{"formula": "Rb₃Tl₃MnCl₈", "sg": "R3̄m", "xc": "r2SCAN+U+rVV10", "volume [Å³ per atom]": 34.2}
{"formula": "Li₂ZrGeTe₄", "sg": "P2/m", "xc": "r2SCAN+rVV10", "volume [Å³ per atom]": 25.9}
{"formula": "Sr₃Ag₂", "sg": "R3̄", "xc": "DFT (r2SCAN)", "volume [Å³ per atom]": 35.8, "experiment": "volume 35.54 Å³/atom (diffraction)"}
{"formula": "HfZrCTe", "sg": "P63mc", "xc": "DFT (r2SCAN)", "volume [Å³ per atom]": 17.9}
{"formula": "Zr₃GeN₂", "sg": "P6₃/mmc", "xc": "DFT (r2SCAN)", "volume [Å³ per atom]": 14.5}
{"formula": "MgAg₆Sn₂", "sg": "P4₂/mnm", "xc": "DFT (r2SCAN)", "volume [Å³ per atom]": 18.9}
{"formula": "MnAgZn₄", "sg": "P4/mmm", "xc": "DFT (r2SCAN)", "volume [Å³ per atom]": 14.6}
{"formula": "Sc₂Mg₃Al₂", "sg": "Cmmm", "xc": "DFT (r2SCAN)", "volume [Å³ per atom]": 21.1}
{"formula": "V₂Pd₈In", "sg": "C2/m", "xc": "DFT (r2SCAN)", "volume [Å³ per atom]": 15.1}
{"formula": "Zr3Zn2", "sg": "C2/m", "xc": "DFT (r2SCAN)", "volume [Å³ per atom]": 19.5}
{"formula": "CeEuTe₄", "sg": "P4mm", "xc": "r2SCAN+rVV10", "volume [Å³ per atom]": 30.9}
{"formula": "Cu₃Al", "sg": "Pnma", "xc": "DFT (r2SCAN)", "volume [Å³ per atom]": 12.2}
{"formula": "Y5S6", "sg": "C2/m", "xc": "DFT (r2SCAN)", "volume [Å³ per atom]": 22.9}
{"formula": "V₂ZnN", "sg": "P6₃/mmc", "xc": "DFT (r2SCAN)", "volume [Å³ per atom]": 11.6}
{"formula": "HfTiNiRh", "sg": "F4̄3m", "xc": "DFT (r2SCAN)", "volume [Å³ per atom]": 15.4}
{"formula": "RhPdAs", "sg": "P6̄2m", "xc": "DFT (r2SCAN)", "volume [Å³ per atom]": 14.9}